trigonal Ba3Bi2O9Te (space group P-3c1, no. 165), single point on the r2SCAN geometry | QSGW with the vertex | computed Eg^dir 4.48 eV
monoclinic CdP4 (space group P21/c, no. 14) | revTPSS | a-axis lattice constant 5.280 Å | b 5.156 Å | lattice parameter c 7.627 Å | unit cell parameter beta 98.98 degrees; vs experimental value: a = 5.27, b = 5.19, c = 7.66 Å (X-ray diffraction, on the paper's own axes)
cubic ITl | r²SCAN-L | Γ-point TO mode frequency 26.2 cm⁻¹; vs experimental value: zone-centre TO phonon 53 cm⁻¹ (CsCl type, infrared absorption)
anti-ReO3 Cu3N | vdW-DF-cx | a-axis lattice constant 3.785 Å; vs experimental value: a = 3.807 Å (ReO3 type)